WBi in Pnma; r2SCAN+rVV10; volume: 22.1 Å³ per atom
MnCu₂ in C2/m; r2SCAN; lead of parallel spins over the best other order: -179 meV per magnetic atom
V₃Rh₅ in Amm2; r2SCAN; density: 10.28 g/cm³; cohesive energy: 5.57 eV/atom; states at Fermi level: 0.602 per eV per atom
LuSbO₄ in P2/c; DD-r2SCANH with spin-orbit coupling; excess of the least direct gap over the band gap by DD-r2SCANH: 0.06 eV
NiGeRuO₅ in Pnma; r2SCAN+U; largest atomic moment: 1.69 μB; magnetisation: 0.00 T; lead of parallel spins over the best other order: -47 meV per magnetic atom
Fe₃Sn in Pm3̄m; r2SCAN; calculated band gap: 0.00 eV
NbMnSi in P-62m; r2SCAN; volume: 14.4 Å³ per atom [experiment: volume 14.07 Å³/atom (diffraction)]
YCo3B2 in P6/mmm, double counting: fixed, kelvin: 600; r2SCAN+DMFT at 600 K with a fixed double counting, paramagnetic; paramagnet's gap by DMFT: 0.0 eV [experiment: YCo3B2 (P6/mmm): band gap 0 eV (a metal, no gap)]
NaTi₃N₄ in R3̄m, (0001) slab; r2SCAN; surface energy: 1.16 J/m²
Be₄SiP₄ in P4̄3m; r2SCAN; density: 2.37 g/cm³; energy above competing phases: 133 meV/atom; cohesive energy: 3.96 eV/atom; states at Fermi level: 0.04 per eV per atom
BaYAuSe₃ in Cmcm; HSE06; calculated least direct gap: 2.20 eV; calculated band gap with spin-orbit coupling: 1.88 eV
NaCa₆Mn₇Te₁₄ in P3̄; r2SCAN; formation energy: -1.10 eV per atom
BaTaO₃ in Pm3̄m, plane: (0 0 1), along: 1 1 0; PBEsol; ideal shear strength: 27.4 GPa; shear strain at the peak stress: 35 %
Li₃MgBiTe in R3m; r2SCAN+rVV10; bulk modulus: 31 GPa
Ti4Mn5FeSi2 in P2/m; r2SCAN (remark: the magnetic order is undecided); net magnetic moment: 0.76 μB per atom
AgCuFe2Te4 in I-4; r2SCAN+rVV10; density: 6.02 g/cm³; energy above competing phases: 76 meV/atom; cohesive energy: 3.42 eV/atom